Benchmark for higher manganese silicide Mn4Si7

Volume: calculated: PET-OMAD-S (machine-learned potential) 11.61 Å³/atom; r2SCAN+rVV10 11.59 Å³/atom; HSE06 12.38 Å³/atom; PBEsol 11.6 Å³/atom; r2SCAN 11.66 Å³/atom | measured: 12.12 Å³/atom (diffraction); 12.16 Å³/atom (diffraction)
Lattice constant a: calculated: r2SCAN 5.456 Å | measured: 5.53 Å (approximate, common to the higher manganese silicides); 5.526 Å (tetragonal, powder diffraction file)
Band gap: calculated: PBEsol 0.79 eV; r2SCAN 1.00 eV; LAK 1.07 eV; HSE06 0.94 eV; AM05 0.77 eV; r2SCAN+rVV10 1.03 eV; HISS 1.53 eV | measured: 0.6 eV (from intrinsic conduction above 500 C, compositions MnSi1.73 to MnSi1.75)
Lattice constant c: calculated: r2SCAN 17.15 Å | measured: 17.516 Å (diffraction); 17.463 Å
Density: calculated: PBEsol 5.42 g/cm³; HSE06 5.08 g/cm³; r2SCAN 5.39 g/cm³; r2SCAN+rVV10 5.42 g/cm³ | measured: 5.186 g/cm³ (tetragonal Mn4Si7 type)
Formation energy: calculated: r2SCAN+rVV10 -0.28 eV/atom; PBEsol -0.525 eV/atom; HSE06 0.094 eV/atom; r2SCAN -0.24 eV/atom | measured: -308.5 kJ/mol, or -0.2907 eV/atom (formation enthalpy, 298 K)